Calculated properties

B2 FeCo, at 10 GPa / DFT-r2SCAN / atomic volume 10.9 A^3/atom [expt.: FeCo (Pm-3m) at ambient pressure: volume = 11.66 Å³/atom (diffraction)]
HgCd<sub>2</sub>S<sub>2</sub>Se (No. 44) / PET-OMat-S (machine-learned potential) / compression modulus 49 GPa
Sn<sub>2</sub>NiCu<sub>5</sub> (No. 25), uniaxial strain ε = -0.8% along [010] / DFT-r2SCAN / mean density of states in a window of roughly ±0.2 eV centred on E<sub>F</sub> 0.331 states/eV per atom
Si2GeSn (Pmma) / DFT (LDA) / mean density of states in a window of roughly ±0.2 eV centred on E<sub>F</sub> 0.119 states/eV per atom
GeHfO<sub>4</sub> (No. 65), lattice parameters set to GeTiO<sub>4</sub> values / DFT-PBE (remark: without LO-TO splitting) / highest phonon wavenumber at q = 0 (without LO–TO splitting) 888 cm⁻¹
Ga2AlPAs2 (P3m1), -1.5% biaxial strain in the (11-20) plane / SCAN / harmonic average of the effective mass of holes over crystal directions 0.176 m₀ / E(ε) − E(0) 4.536 meV per atom / average in-plane stress (σ<sub>xx</sub> + σ<sub>yy</sub>)/2 (tensile > 0) -2.619 GPa
MgFeF4 (Cmmm), -1.5% uniaxial strain along [001] / rSCAN / atomic volume 11.2 A^3/atom
WZ AlAs / revTPSS / theoretical minimum direct band gap 1.977 eV [expt.: AlAs (F-43m): smallest direct gap = 3.02 eV (298 K, at zone centre)]
trigonal Te (No. 152), under biaxial strain of -2% in the (0001) plane / PBE+D3(BJ) / unit-cell edge length a 4.224 angstrom / lattice parameter c 6.067 angstrom / volumetric mass density 6.782 g/cm^3 / mean nearest-neighbour distance 2.925 angstrom / shortest center-to-vertex distance in the Te coordination polyhedron 2.925 angstrom / longest Te–neighbour distance in the first coordination sphere 2.925 angstrom [expt.: unstrained Te (hexagonal-rhombohedral, P3121): density = 6.24 g/cm³ (293 K); unstrained Te (selenium type, hexagonal, P3121): a = 4.457, c = 5.929 Å]
SnPtCuAg (No. 216) / DFT (LDA) / mean density of states in a window of roughly ±0.2 eV centred on E<sub>F</sub> 0.319 states/eV per atom / Fermi velocity averaged over the Fermi surface 10.22 10⁵ m/s
fluorite ZrO<sub>2</sub> / HSE06@PBE / theoretical minimum direct band gap 5.718 eV [expt.: ZrO2 (monoclinic, P21/c): smallest direct gap = 5.3 eV (electron energy loss spectroscopy)]
ZrSn2S3Se3 (P3m1), on the lattice of TiSn2S3Se3 / rev-vdW-DF2 (remark: doubtful: the gap is so narrow that the bands may be crossed or inverted) / theoretical minimum direct band gap 0.786 eV
PdCo<sub>3</sub> (No. 123) / vdW-DF-cx / magnetic moment 1.33 Bohr magnetons per atom
FeMnLa<sub>2</sub>O<sub>6</sub> (No. 225) / DFT-PBE (remark: doubtful) / mean density of states in a window of roughly ±0.2 eV centred on E<sub>F</sub> 0.478 states/eV per atom / degree of spin polarisation around E<sub>F</sub> -99.85 % / largest on-site spin moment 3.460 μ_B
Sr3VMoO7 (I4mm) / WC (remark: doubtful) / largest on-site spin moment 0.651 μ_B
PbTiCSn (No. 156) / PET-OMat-S (machine-learned potential) / elastic stiffness constant C<sub>44</sub> 21.68 GPa / Poisson's ratio (Voigt–Reuss–Hill average) 0.308 / longitudinal wave velocity of the polycrystalline aggregate 3.710 km/s / transverse elastic wave velocity in the polycrystal 1.952 km/s / Debye temperature from elastic constants 233.9 K